| Formula | Space group | System | Functional | Result | lab value |
|---|---|---|---|---|---|
| tetragonal indium | I4/mmm | +1.2% biaxial strain in the (001) plane | GGA-PBE | average DOS within approximately ±0.2 eV of the Fermi level 0.470 states/eV per atom; average Fermi velocity 14.23 10⁵ m/s; mean in-plane stress σ$_∥$ (positive = tensile) 0.444 GPa | - |
| monoclinic magnesium metavanadate | C2/m | - | SevenNet-0 (machine-learned potential) | average volume per atom 14.0 A^3/atom | volume = 11.28 Å³/atom (diffraction) |
| tetragonal NbVZn$_6$ | P4/mmm | -1.5% biaxial strain in the (001) plane | GGA-PBE | calculated band gap 0.00 eV | - |
| indium monotelluride | - | atomically thin sheet | GGA-PBEsol | ionization potential 5.48 eV | - |